Computed values

Boltzmann equation in r2SCAN+rVV10 gives Sr5Bi2O2 in P4/mmm an off-diagonal share of the lattice thermal conductivity at room temperature from r2SCAN Boltzmann transport of 6.38 %, a lattice thermal conductivity anisotropy ratio κ_max/κ_min at room temperature (BTE, r2SCAN) of 1.20, a smallest eigenvalue of the κL tensor at room temperature (r2SCAN-BTE) of 2.18 W m-1 K-1, an average relative linewidth ⟨Γ/ω⟩ at room temperature from the r2SCAN phonon Boltzmann equation of 4.11 % and a direction-averaged lattice contribution to the thermal conductivity at room temperature from Boltzmann transport theory at the r2SCAN level of 2.47 W m-1 K-1.
Boltzmann equation in r2SCAN gives Cu2MgIn2S5 in Cm an off-diagonal share of the lattice thermal conductivity at room temperature from r2SCAN Boltzmann transport of 2.57 %, a lattice thermal conductivity anisotropy ratio κ_max/κ_min at room temperature (BTE, r2SCAN) of 1.23, a smallest eigenvalue of the κL tensor at room temperature (r2SCAN-BTE) of 5.17 W m-1 K-1, an average relative linewidth ⟨Γ/ω⟩ at room temperature from the r2SCAN phonon Boltzmann equation of 2.93 % and a mean phonon thermal conductivity at room temperature calculated with the r2SCAN functional of 5.6 W m-1 K-1.
Boltzmann equation in r2SCAN predicts that BaSr3Zr4O12 in Pm has an off-diagonal share of the lattice thermal conductivity at room temperature from r2SCAN Boltzmann transport of 26.11 %, a lattice thermal conductivity anisotropy ratio κ_max/κ_min at room temperature (BTE, r2SCAN) of 1.12, a smallest eigenvalue of the κL tensor at room temperature (r2SCAN-BTE) of 2.51 W m-1 K-1, a mean relative phonon linewidth at room temperature (r2SCAN) of 3.8 % and a mean phonon thermal conductivity at room temperature calculated with the r2SCAN functional of 2.68 W m-1 K-1.
Boltzmann equation in r2SCAN gives Ba2GeAs2 in P21/c an off-diagonal share of the lattice thermal conductivity at room temperature from r2SCAN Boltzmann transport of 8.30 %, a lattice thermal conductivity anisotropy ratio κ_max/κ_min at room temperature (BTE, r2SCAN) of 1.15, a smallest eigenvalue of the κL tensor at room temperature (r2SCAN-BTE) of 1.41 W m-1 K-1, an average relative linewidth ⟨Γ/ω⟩ at room temperature from the r2SCAN phonon Boltzmann equation of 1.44 % and a mean phonon thermal conductivity at room temperature calculated with the r2SCAN functional of 1.5 W m-1 K-1.
Boltzmann equation in r2SCAN gives KLiBaZnF6 in F-43m an off-diagonal share of the lattice thermal conductivity at room temperature from r2SCAN Boltzmann transport of 26.00 %, a lattice thermal conductivity anisotropy ratio κ_max/κ_min at room temperature (BTE, r2SCAN) of 1.00, a smallest eigenvalue of the κL tensor at room temperature (r2SCAN-BTE) of 1.87 W m-1 K-1, an average relative linewidth ⟨Γ/ω⟩ at room temperature from the r2SCAN phonon Boltzmann equation of 6.50 % and a mean phonon thermal conductivity at room temperature calculated with the r2SCAN functional of 1.87 W m-1 K-1.
Boltzmann equation in r2SCAN gives wolframite-type InNbO4 an off-diagonal share of the lattice thermal conductivity at room temperature from r2SCAN Boltzmann transport of 3.95 %, a lattice thermal conductivity anisotropy ratio κ_max/κ_min at room temperature (BTE, r2SCAN) of 1.80, a smallest principal value of the lattice thermal conductivity tensor at room temperature calculated with the r²SCAN functional of 6.80 W m-1 K-1, an average relative linewidth ⟨Γ/ω⟩ at room temperature from the r2SCAN phonon Boltzmann equation of 1.73 % and a direction-averaged lattice contribution to the thermal conductivity at room temperature from Boltzmann transport theory at the r2SCAN level of 9.75 W m-1 K-1.
Boltzmann equation in r2SCAN predicts that Mg2HgZnS4 in I-42m has an off-diagonal share of the lattice thermal conductivity at room temperature from r2SCAN Boltzmann transport of 4.00 %, a lattice thermal conductivity anisotropy ratio κ_max/κ_min at room temperature (BTE, r2SCAN) of 1.49, a smallest eigenvalue of the κL tensor at room temperature (r2SCAN-BTE) of 2.88 W m-1 K-1, an average relative linewidth ⟨Γ/ω⟩ at room temperature from the r2SCAN phonon Boltzmann equation of 2.00 % and a mean phonon thermal conductivity at room temperature calculated with the r2SCAN functional of 3.82 W m-1 K-1.
Boltzmann equation in r2SCAN predicts that pyrochlore Lu2Sn2O7 has an off-diagonal share of the lattice thermal conductivity at room temperature from r2SCAN Boltzmann transport of 25.83 %, a lattice thermal conductivity anisotropy ratio κ_max/κ_min at room temperature (BTE, r2SCAN) of 1.00, a smallest eigenvalue of the κL tensor at room temperature (r2SCAN-BTE) of 2.27 W m-1 K-1, an average relative linewidth ⟨Γ/ω⟩ at room temperature from the r2SCAN phonon Boltzmann equation of 5.19 % and a mean phonon thermal conductivity at room temperature calculated with the r2SCAN functional of 2.27 W m-1 K-1.
Boltzmann equation in r2SCAN predicts that Mg3SiO5 in P63mc has an off-diagonal share of the lattice thermal conductivity at room temperature from r2SCAN Boltzmann transport of 41.42 %, a κph anisotropy (most conductive over least conductive direction) at room temperature in r2SCAN of 1.26, a smallest principal value of the lattice thermal conductivity tensor at room temperature calculated with the r²SCAN functional of 1.73 W m-1 K-1, a mean relative phonon linewidth at room temperature (r2SCAN) of 6.7 % and a direction-averaged lattice contribution to the thermal conductivity at room temperature from Boltzmann transport theory at the r2SCAN level of 1.88 W m-1 K-1.
Boltzmann equation in r2SCAN gives Bi3ScS6 in R-3 an off-diagonal share of the lattice thermal conductivity at room temperature from r2SCAN Boltzmann transport of 28.36 %, a lattice thermal conductivity anisotropy ratio κ_max/κ_min at room temperature (BTE, r2SCAN) of 1.11, a smallest eigenvalue of the κL tensor at room temperature (r2SCAN-BTE) of 1.08 W m-1 K-1, an average relative linewidth ⟨Γ/ω⟩ at room temperature from the r2SCAN phonon Boltzmann equation of 5.99 % and a direction-averaged lattice contribution to the thermal conductivity at room temperature from Boltzmann transport theory at the r2SCAN level of 1.16 W m-1 K-1.
Boltzmann equation in r2SCAN+rVV10 predicts that ZrS2 in P-3m1 has an off-diagonal share of the lattice thermal conductivity at room temperature from r2SCAN Boltzmann transport of 0.85 %, a lattice thermal conductivity anisotropy ratio κ_max/κ_min at room temperature (BTE, r2SCAN) of 4.83, a smallest eigenvalue of the κL tensor at room temperature (r2SCAN-BTE) of 3.46 W m-1 K-1, an average relative linewidth ⟨Γ/ω⟩ at room temperature from the r2SCAN phonon Boltzmann equation of 3.83 % and a direction-averaged lattice contribution to the thermal conductivity at room temperature from Boltzmann transport theory at the r2SCAN level of 12.29 W m-1 K-1. As measured, it has a thermal conductivity of 2.22 W/(m K).
Boltzmann equation in r2SCAN gives TlNbO4 in P2/c an off-diagonal share of the lattice thermal conductivity at room temperature from r2SCAN Boltzmann transport of 7.49 %, a lattice thermal conductivity anisotropy ratio κ_max/κ_min at room temperature (BTE, r2SCAN) of 2.06, a smallest eigenvalue of the κL tensor at room temperature (r2SCAN-BTE) of 3.35 W m-1 K-1, an average relative linewidth ⟨Γ/ω⟩ at room temperature from the r2SCAN phonon Boltzmann equation of 2.40 % and a mean phonon thermal conductivity at room temperature calculated with the r2SCAN functional of 5.21 W m-1 K-1.
Boltzmann equation in r2SCAN gives Li3VS4 in P-43m an off-diagonal share of the lattice thermal conductivity at room temperature from r2SCAN Boltzmann transport of 6.57 %, a lattice thermal conductivity anisotropy ratio κ_max/κ_min at room temperature (BTE, r2SCAN) of 1.00, a smallest eigenvalue of the κL tensor at room temperature (r2SCAN-BTE) of 2.53 W m-1 K-1, an average relative linewidth ⟨Γ/ω⟩ at room temperature from the r2SCAN phonon Boltzmann equation of 4.37 % and a mean phonon thermal conductivity at room temperature calculated with the r2SCAN functional of 2.53 W m-1 K-1.
Boltzmann equation in r2SCAN+rVV10 gives MgCd4S5 in I-4 an off-diagonal share of the lattice thermal conductivity at room temperature from r2SCAN Boltzmann transport of 1.43 %, a lattice thermal conductivity anisotropy ratio κ_max/κ_min at room temperature (BTE, r2SCAN) of 1.26, a smallest eigenvalue of the κL tensor at room temperature (r2SCAN-BTE) of 5.81 W m-1 K-1, an average relative linewidth ⟨Γ/ω⟩ at room temperature from the r2SCAN phonon Boltzmann equation of 1.20 % and an isotropically averaged lattice contribution to the thermal conductivity at room temperature (vdW-corrected r2SCAN) of 6.81 W m-1 K-1.
Boltzmann equation in r2SCAN predicts that TlAlF4 in C2/c has an off-diagonal share of the lattice thermal conductivity at room temperature from r2SCAN Boltzmann transport of 18.57 %, a κph anisotropy (most conductive over least conductive direction) at room temperature in r2SCAN of 6.1, a smallest principal value of the lattice thermal conductivity tensor at room temperature calculated with the r²SCAN functional of 0.57 W m-1 K-1, a mean relative phonon linewidth at room temperature (r2SCAN) of 7.3 % and a direction-averaged lattice contribution to the thermal conductivity at room temperature from Boltzmann transport theory at the r2SCAN level of 2.44 W m-1 K-1.
Boltzmann equation in r2SCAN gives scheelite-type BiAsO4 an off-diagonal share of the lattice thermal conductivity at room temperature from r2SCAN Boltzmann transport of 12.94 %, a lattice thermal conductivity anisotropy ratio κ_max/κ_min at room temperature (BTE, r2SCAN) of 1.44, a smallest eigenvalue of the κL tensor at room temperature (r2SCAN-BTE) of 2.00 W m-1 K-1, an average relative linewidth ⟨Γ/ω⟩ at room temperature from the r2SCAN phonon Boltzmann equation of 2.66 % and a direction-averaged lattice contribution to the thermal conductivity at room temperature from Boltzmann transport theory at the r2SCAN level of 2.59 W m-1 K-1.
Boltzmann equation in r2SCAN gives Ca3GaN3 in P63/m an off-diagonal share of the lattice thermal conductivity at room temperature from r2SCAN Boltzmann transport of 3.25 %, a lattice thermal conductivity anisotropy ratio κ_max/κ_min at room temperature (BTE, r2SCAN) of 1.28, a smallest eigenvalue of the κL tensor at room temperature (r2SCAN-BTE) of 6.92 W m-1 K-1, an average relative linewidth ⟨Γ/ω⟩ at room temperature from the r2SCAN phonon Boltzmann equation of 1.49 % and a mean phonon thermal conductivity at room temperature calculated with the r2SCAN functional of 7.6 W m-1 K-1.
Boltzmann equation in r2SCAN predicts that NaGdGeO4 in Pnma has an off-diagonal share of the lattice thermal conductivity at room temperature from r2SCAN Boltzmann transport of 7.66 % and an average relative linewidth ⟨Γ/ω⟩ at room temperature from the r2SCAN phonon Boltzmann equation of 2.28 %.
Boltzmann equation in r2SCAN gives double perovskite Ca2ScSbO6 an off-diagonal share of the lattice thermal conductivity at room temperature from r2SCAN Boltzmann transport of 7.72 %, a lattice thermal conductivity anisotropy ratio κ_max/κ_min at room temperature (BTE, r2SCAN) of 1.10, a smallest principal value of the lattice thermal conductivity tensor at room temperature calculated with the r²SCAN functional of 6.70 W m-1 K-1, an average relative linewidth ⟨Γ/ω⟩ at room temperature from the r2SCAN phonon Boltzmann equation of 1.80 % and a direction-averaged lattice contribution to the thermal conductivity at room temperature from Boltzmann transport theory at the r2SCAN level of 6.96 W m-1 K-1.
Boltzmann equation in r2SCAN gives Sr3MgGeN4 in Pnna an off-diagonal share of the lattice thermal conductivity at room temperature from r2SCAN Boltzmann transport of 9.70 %, a lattice thermal conductivity anisotropy ratio κ_max/κ_min at room temperature (BTE, r2SCAN) of 1.29, a smallest eigenvalue of the κL tensor at room temperature (r2SCAN-BTE) of 3.16 W m-1 K-1, an average relative linewidth ⟨Γ/ω⟩ at room temperature from the r2SCAN phonon Boltzmann equation of 1.89 % and a mean phonon thermal conductivity at room temperature calculated with the r2SCAN functional of 3.7 W m-1 K-1.
Boltzmann equation in r2SCAN predicts that half-Heusler ZrIrAs in F-43m has an off-diagonal share of the lattice thermal conductivity at room temperature from r2SCAN Boltzmann transport of 0.53 %, a lattice thermal conductivity anisotropy ratio κ_max/κ_min at room temperature (BTE, r2SCAN) of 1.00, a smallest eigenvalue of the κL tensor at room temperature (r2SCAN-BTE) of 12.48 W m-1 K-1, an average relative linewidth ⟨Γ/ω⟩ at room temperature from the r2SCAN phonon Boltzmann equation of 0.57 % and a mean phonon thermal conductivity at room temperature calculated with the r2SCAN functional of 12.48 W m-1 K-1.
Boltzmann equation in r2SCAN predicts that Li4TiS4 in I-42m has an off-diagonal share of the lattice thermal conductivity at room temperature from r2SCAN Boltzmann transport of 4.32 %, a lattice thermal conductivity anisotropy ratio κ_max/κ_min at room temperature (BTE, r2SCAN) of 1.59, a smallest eigenvalue of the κL tensor at room temperature (r2SCAN-BTE) of 2.59 W m-1 K-1, an average relative linewidth ⟨Γ/ω⟩ at room temperature from the r2SCAN phonon Boltzmann equation of 3.40 % and a mean phonon thermal conductivity at room temperature calculated with the r2SCAN functional of 3.61 W m-1 K-1.
Boltzmann equation in r2SCAN predicts that half-Heusler HfNiSn in F-43m has an off-diagonal share of the lattice thermal conductivity at room temperature from r2SCAN Boltzmann transport of 0.41 %, a lattice thermal conductivity anisotropy ratio κ_max/κ_min at room temperature (BTE, r2SCAN) of 1.00, a smallest eigenvalue of the κL tensor at room temperature (r2SCAN-BTE) of 19.07 W m-1 K-1, an average relative linewidth ⟨Γ/ω⟩ at room temperature from the r2SCAN phonon Boltzmann equation of 0.53 % and a direction-averaged lattice contribution to the thermal conductivity at room temperature from Boltzmann transport theory at the r2SCAN level of 19.07 W m-1 K-1. In the lab, it shows a thermal conductivity of 6.7 W/(m K) (300 K).
Boltzmann equation in r2SCAN+rVV10 gives GeSbS in P-1 an off-diagonal share of the lattice thermal conductivity at room temperature from r2SCAN Boltzmann transport of 0.83 %, a lattice thermal conductivity anisotropy ratio κ_max/κ_min at room temperature (BTE, r2SCAN) of 6.02, a smallest eigenvalue of the κL tensor at room temperature (r2SCAN-BTE) of 1.39 W m-1 K-1, an average relative linewidth ⟨Γ/ω⟩ at room temperature from the r2SCAN phonon Boltzmann equation of 1.19 % and an isotropically averaged lattice contribution to the thermal conductivity at room temperature (vdW-corrected r2SCAN) of 4.35 W m-1 K-1.